compound	space group	system	experimental value	theory	result
YLu3O6	R3, #146	temperature: 300	-	Boltzmann equation in the hybrid HSE06	mean lattice thermal conductivity at 300 K by the Boltzmann equation in HSE06 11.02 W/(m K); lattice thermal conductivity in its worst direction at 300 K by the Boltzmann equation in HSE06 10.58 W/(m K); ratio of the best direction's lattice thermal conductivity to the worst's at 300 K by the Boltzmann equation in HSE06 1.06; mean width of the phonons, as a share of their frequency, at 300 K by the Boltzmann equation in HSE06 1.80 %; share of the lattice thermal conductivity that is tunnelling between modes at 300 K by the Boltzmann equation in HSE06 2.00 %
NH4Cl	P4/nmm, #129	-	-	r²SCAN, with a whole hole	cross-section at the first peak of the N K edge with a whole hole 7.456 Mb; first peak of the N K edge with a whole hole 405.8 eV; first inflection of the N K edge with a whole hole 405.3 eV; tallest peak of the N K edge with a whole hole 405.8 eV
MoTaCN	P3m1, #156	-	-	r2SCAN meta-GGA	formation energy -0.68 eV per atom
LiSb4Se4S4	F-43m	-	-	r²SCAN+rVV10	bulk modulus 44 GPa
RbK3Ta4O12	P4/mmm	-	-	r2SCAN meta-GGA	density 7.24 g/cm³
FeSeS	P213, #198	-	-	r²SCAN+rVV10	formation energy -0.42 eV per atom
SnBa3Te4	Pmm2, #25	-	-	r2SCAN meta-GGA	density 5.15 g/cm³; energy above competing phases 39 meV/atom; cohesive energy 3.93 eV/atom
ZrYB4	P6/mmm, #191	spin-orbit: if heavy	-	r2SCAN meta-GGA	phonon-limited resistivity at 300 K along the best direction in r2SCAN, with any correction for spin-orbit coupling 8.49 μΩ cm; ratio of the highest to the lowest resistivity by direction in r2SCAN, with any correction for spin-orbit coupling 1.32; phonon-limited resistivity at 77 K by Ziman's formula 0.49 μΩ cm; rise of the phonon-limited resistivity with temperature at 300 K in r2SCAN, with any correction for spin-orbit coupling 0.508 % per K; Drude lifetime of the electrons at 300 K in r2SCAN, with any correction for spin-orbit coupling 19.2 fs; plasma energy in r2SCAN, with any correction for spin-orbit coupling 5.25 eV
AlFe2B2	Cmmm, #65	-	shear modulus 107.7 GPa (298 K, mechanical resonance), Young's modulus 264.5 GPa (298 K, mechanical resonance)	r2SCAN meta-GGA	shear modulus 157 GPa; Young's modulus 383 GPa
RhTe2	R-3m	-	-	r2SCAN meta-GGA	ratio of the second-greatest to the greatest of the three principal plasma energies 1; share of sunlight that a flat surface absorbs 48 %; plasmonic quality −ε1/ε2 at 1064 nm 0.34; reflectance at 1064 nm 61 %; contrast of the reflectance between polarisations at 1064 nm 13 points
Gd2NpO6	Immm	-	-	r²SCAN+U	highest vibration at Γ, without the longitudinal shift 628 cm⁻¹; share of the strongest infrared line in the strength of all 30 %; strength of the strongest infrared line 2522 km/mol per formula unit; strength per volume of all the infrared lines 72.68 km/mol per Å³
IrOsRe6	Pmm2, #25	-	-	r2SCAN meta-GGA	bulk modulus 399 GPa